Simulation summary

crystal	space group	case	expt.	method	remark	result
Cs2AgCl7	I4/mmm	(010) surface, 15.1 Å film	-	PBEsol+D3(BJ)	-	electron affinity χ 5.95 eV
BiInSb₂Se₆	Cm, monoclinic	isolated sheet, 1-layer	-	HSE06+D3	-	electron effective mass m* 0.16 mₑ
MgYPd₄Sn₂	R3̄m, rhombohedral	(112̄0) facet, 4.6 Å thick	-	PET-OMAD-S (machine-learned potential)	-	surface formation energy 0.92 J/m²
Co₂Ga₂Sn	P3̄m1, trigonal	(0001) facet, 4.9 Å thick	-	HSE06	doubtful: it includes the strain energy of another functional's geometry	surface formation energy 1.52 J/m²
ordered Al₀.₇₅In₀.₂₅Br₃	C2, monoclinic	-	-	HSE06+D3	-	enthalpy of mixing ΔH_mix from the C2/m end members InBr₃ and AlBr₃ 4.876 meV/atom
Hf₃Se₂	-	isolated sheet	-	LDA	-	work function 4.20 eV
LaYZn2In2	P-3m1	(11-20) surface, 9.3 Å film	-	PET-MAD-S 1.6 (machine-learned potential)	-	surface formation energy 1.18 J/m²
Pt₃Sn₄	C2/m, monoclinic	(001) facet, 5.4 Å thick	-	HSE06	doubtful: it includes the strain energy of another functional's geometry	surface formation energy 0.83 J/m²
Sc₃AlO₆	Cmc2₁, orthorhombic	-	-	r²SCAN	-	computed largest energy gap near the Fermi level 4.705 eV; computed energy separation between the highest filled and lowest empty states 4.705 eV
NiF4	P-1	-	-	HSE12	-	computed largest energy gap near the Fermi level 6.221 eV; computed energy separation between the highest filled and lowest empty states 6.221 eV; maximum site-projected spin moment 1.811 μB
LiZrRhPb	F-43m	(110) surface, 6.9 Å film	-	r²SCAN	-	mean nearest-neighbour (NN) spacing 2.691 Å; z_max − z_min of the slab's atomic positions 7.318 Å; shortest interatomic distance 2.663 Å
LaAg₂Zn	R3̄m, rhombohedral	(112̄0) facet, 6.9 Å thick	-	HSE06	-	electronic DOS in a window of about ±0.2 eV centered on the Fermi energy 0.612 states/eV per atom
Na₂NiCrF₇	Imma, orthorhombic	-	volume 12.37 Å³/atom (diffraction)	PBEsol	-	volume 12.2 Å³/atom
Eu₂RuH₆	Fm3̄m, cubic	-	-	r²SCAN	-	maximum site-projected spin moment 6.548 μB
Mn₂SnF₆	P3̄1m, trigonal	(112̄0) facet, 8.3 Å thick	-	r²SCAN	-	maximum site-projected spin moment 4.389 μB
AgCu₄Al₂	I4/mmm, tetragonal	(100) facet, 4.5 Å thick	-	r²SCAN	-	mean nearest-neighbour (NN) spacing 2.509 Å; z_max − z_min of the slab's atomic positions 3.355 Å; shortest interatomic distance 2.461 Å